DFT results

AlB2-type MgB2 [P6/mmm]
functional: HSE06+D3
remark: the same as without the splitting, since it is a metal in HSE06+D3
highest zone-centre mode frequency (LO/TO splitting included): 752 1/cm

ErSi2 [P6/mmm], structure from r2SCAN relaxation
functional: RPA
E_f: -0.45 eV atom⁻¹

KIn(TeO3)2 [Pnma], on the r2SCAN structure
functional: an optimally tuned hybrid with spin-orbit coupling
calculated band gap: 4.91 eV

Ti5Sr2Ba3O15 [C2/m]
functional: B3LYP
average volume per atom: 12.6 Å3/atom

rock-salt RbBr
functional: GGA-PBEsol
polycrystalline shear modulus G: 6.95 GPa
orientation-averaged Young's modulus: 17.9 GPa
isotropic Poisson ratio ν: 0.286
C11: 33.4 GPa
C12: 4.2 GPa
C13: 4.2 GPa
lab value: shear modulus 6.46 GPa (rock salt, single crystal, 300 K, Hill average of measured single-crystal constants, ultrasonic pulse), Young's modulus 17 GPa (polycrystal, 298 K), Poisson's ratio 0.298 (NaCl structure, polycrystal, 298 K, Voigt-Reuss-Hill average of single-crystal constants, from single-crystal elastic constants), C11 31.85 GPa (rock salt, single crystal), C12 5 GPa (295 K)

AlCl3 [C2/m]
functional: vdW-DF2
average volume per atom: 23.7 Å3/atom
lab value: volume 22.09 Å³/atom (diffraction)

AuRbCl4 [C2/c], using the r2SCAN-rVV10 relaxed structure
functional: QSGW
calculated band gap: 5.38 eV
lab value: optical gap 2.37 eV (layered ABX4 type, monoclinic, powder absorption spectroscopy)

Hg2SO4 [P2/c]
functional: revPBE
average volume per atom: 21.2 Å3/atom
lab value: volume 16.61 Å³/atom (diffraction)

Ni5Pr [P6/mmm]
functional: r²SCAN+D3
average volume per atom: 13.6 Å3/atom
lab value: volume 14.12 Å³/atom (diffraction)

Co2Si [Pnma]
functional: r²SCANh
average volume per atom: 10.6 Å3/atom
lab value: volume 10.89 Å³/atom (diffraction)

wurtzite CuH
functional: HSE
E_f: 0.05 eV atom⁻¹
lab value: formation enthalpy 5.1 kcal/mol (298 K)

B2 NiAl [Pm-3m]
functional: revPBE
lattice parameter a: 2.910 Å
lab value: a = 2.887 Å (B2)

RbH2PO4 [I-42d]
functional: HSE
lattice parameter a: 7.632 Å
c: 7.332 Å
lab value: a = 7.608, c = 7.296 Å (298 K)

ErVO4 [I41/amd]
functional: r²SCAN+D3
lattice parameter a: 7.040 Å
c: 6.222 Å
lab value: a = 7.1, c = 6.279 Å (zircon)

cubic Laves phase Zn2Hf
functional: DFT-LDA
average volume per atom: 15.2 Å3/atom
lab value: volume 16.34 Å³/atom (diffraction)

SmK3As2S8 [C2/c]
functional: GGA-PBE
lattice parameter a: 10.560 Å
b: 19.473 Å
c: 9.114 Å
∠(a, c): 117.93 °

benitoite-type TiBaSi3O9
functional: HSE
calculated band gap: 5.08 eV

pyrope garnet Al2Mg3Si3O12
functional: PBE0
remark: the highest of several
LO(Γ) frequency: 1064 1/cm

CsSbS2 [P21/c], on the r2SCAN+rVV10 structure
functional: QSGW with the vertex
calculated minimum direct band gap: 3.45 eV

hexagonal close-packed Zr
functional: vdW-DF3-opt2
average volume per atom: 22.8 Å3/atom
lab value: volume 23.28 Å³/atom (diffraction)

calcium ferrite-type In2SrO4, structure from r2SCAN relaxation
functional: QSGW
calculated minimum direct band gap: 5.11 eV
lab value: band gap 3.6 eV (tunnel structure)

RuO2 [P42/mnm]
functional: HSEsol
E_f: -1.15 eV atom⁻¹
lab value: formation enthalpy -305.1 kJ/mol (298 K, Kubaschewski thermochemical tables)

Mo
functional: AM05
average volume per atom: 15.3 Å3/atom
lab value: volume 15.58 Å³/atom (diffraction)

matlockite-type PbBrF
functional: r²SCAN0, Reuss's bound, as under hydrostatic pressure
bulk modulus: 33 GPa

BeAl6O10 [P21/c]
functional: PBE+D3
E_f: -3.03 eV atom⁻¹
lab value: BeAl6O10 (phase not stated): formation enthalpy -5619.1 kJ/mol (298 K)

cementite (Fe3C) [Pnma]
functional: rVV10
average volume per atom: 9.6 Å3/atom
lab value: volume 9.70 Å³/atom (300 K, diffraction)

Pb2RbBr5 [I4/mcm]
functional: RPBE
lattice parameter a: 8.884 Å
c: 16.332 Å
lab value: a = 8.43, c = 14.5 Å (K3_4)

C15 V2Zr [Fd-3m]
functional: SCAN
average volume per atom: 16.9 Å3/atom
lab value: volume 17.01 Å³/atom (diffraction)

Fe2Ge3 [P-4c2]
functional: AM05
spin moment of iron: 0.00 Bohr magnetons

CsCl-type TlBr [Pm-3m]
functional: r²SCANh
Debye temperature θD: 124 K
lab value: Debye temperature 114 K (from elastic constants)

chalcopyrite SnZnP2 [I-42d], structure from r2SCAN relaxation
functional: HSE
remark: on the structure from r²SCAN
high-frequency dielectric constant: 9.71
lab value: electronic permittivity 8.08 (chalcopyrite, 300 K)

CsCl-type AgLa [Pm-3m]
functional: vdW-DF3-opt2
E_f: -0.27 eV atom⁻¹